Volume, by material and method

### NaMg2V3O10 (P-1)
| source | value | notes |
|---|---|---|
| r2SCAN | 12.53 Å³/atom | calculated |
| experiment | 12.58 Å³/atom | 293 K, diffraction |

### Na2Ga2GeS6 (Fdd2)
| source | value | notes |
|---|---|---|
| HSE06 | 24.13 Å³/atom | calculated |
| revPBE+D3 | 22.61 Å³/atom | calculated |
| vdW-DF2 | 25.42 Å³/atom | calculated |
| revPBE | 25.86 Å³/atom | calculated |
| optB86b-vdW | 23.46 Å³/atom | calculated |
| PBE | 24.65 Å³/atom | calculated |
| PBEsol | 23.37 Å³/atom | calculated |
| LDA | 22.17 Å³/atom | calculated |
| experiment | 23.31 Å³/atom | 293 K, diffraction |

### AgCr2Te4 (Fd-3m)
| source | value | notes |
|---|---|---|
| PBEsol | 25.61 Å³/atom | calculated |
| r2SCAN | 27.1 Å³/atom | calculated |
| PET-OMat-S (machine-learned potential) | 27.17 Å³/atom | calculated |
| PBE | 27.16 Å³/atom | calculated |
| r2SCAN+rVV10 | 26.61 Å³/atom | calculated |
| experiment | 26.25 Å³/atom | diffraction |

### Ba2Eu2Cu2Ti2O11 (P4/mmm)
| source | value | notes |
|---|---|---|
| r2SCAN+U | 12.57 Å³/atom | calculated |
| r2SCAN | 12.51 Å³/atom | calculated |
| experiment | 12.52 Å³/atom | diffraction |

### C8H4O4Sn (C2)
| source | value | notes |
|---|---|---|
| r2SCAN+rVV10 | 11.05 Å³/atom | calculated |
| experiment | 11.59 Å³/atom | 293 K, diffraction |

### Eu(ClO4)3 (P63/m)
| source | value | notes |
|---|---|---|
| r2SCAN | 13.6 Å³/atom | calculated |
| experiment | 13.31 Å³/atom | diffraction |

### Sr-åkermanite (Sr2MgSi2O7)
| source | value | notes |
|---|---|---|
| r2SCAN+D3 | 13.66 Å³/atom | calculated |
| LAK | 13.95 Å³/atom | calculated |
| HSE06 | 13.87 Å³/atom | calculated |
| PBE | 14.23 Å³/atom | calculated |
| revTPSS | 13.97 Å³/atom | calculated |
| PBEsol | 13.78 Å³/atom | calculated |
| PBE0 | 13.86 Å³/atom | calculated |
| r2SCAN | 13.81 Å³/atom | calculated |
| experiment | 13.81 Å³/atom | 293 K, diffraction |

### β-BiI (C2/m)
| source | value | notes |
|---|---|---|
| LDA | 38.01 Å³/atom | calculated |
| PET-MAD-S 1.6+D3(BJ) (machine-learned potential) | 40.65 Å³/atom | calculated |
| optB88-vdW | 41.4 Å³/atom | calculated |
| MACE-MPA-0+D3(BJ) (machine-learned potential) | 39.7 Å³/atom | calculated |
| rev-vdW-DF2 | 40.49 Å³/atom | calculated |
| r2SCAN+D3(BJ) | 40.88 Å³/atom | calculated |
| revPBE+D3 | 41.49 Å³/atom | calculated |
| rVV10 | 41.23 Å³/atom | calculated |
| experiment | 39.78 Å³/atom | diffraction |

### Na2ZnSiO4 (Pc)
| source | value | notes |
|---|---|---|
| r2SCANh | 12.4 Å³/atom | calculated |
| the RPA on the volume (on PBEsol's orbitals) | 12.63 Å³/atom | calculated |
| r2SCAN+rVV10 | 12.32 Å³/atom | calculated |
| r2SCAN | 12.46 Å³/atom | calculated |
| PBE | 13.03 Å³/atom | calculated |
| MACE-MPA-0 (machine-learned potential) | 13.12 Å³/atom | calculated |
| HSE06 | 12.61 Å³/atom | calculated |
| experiment | 12.51 Å³/atom | diffraction |

### K2MnPO3F4 (P21/c)
| source | value | notes |
|---|---|---|
| r2SCAN+U | 15.54 Å³/atom | calculated |
| experiment | 14.96 Å³/atom | 293 K, diffraction |

### C4H7N9 (P21/c)
| source | value | notes |
|---|---|---|
| r2SCAN+rVV10 | 9.24 Å³/atom | calculated |
| experiment | 9.83 Å³/atom | 200 K, diffraction |

### BaC2S2O6F6 (C2/c)
| source | value | notes |
|---|---|---|
| r2SCAN+rVV10 | 13.63 Å³/atom | calculated |
| experiment | 14.97 Å³/atom | diffraction |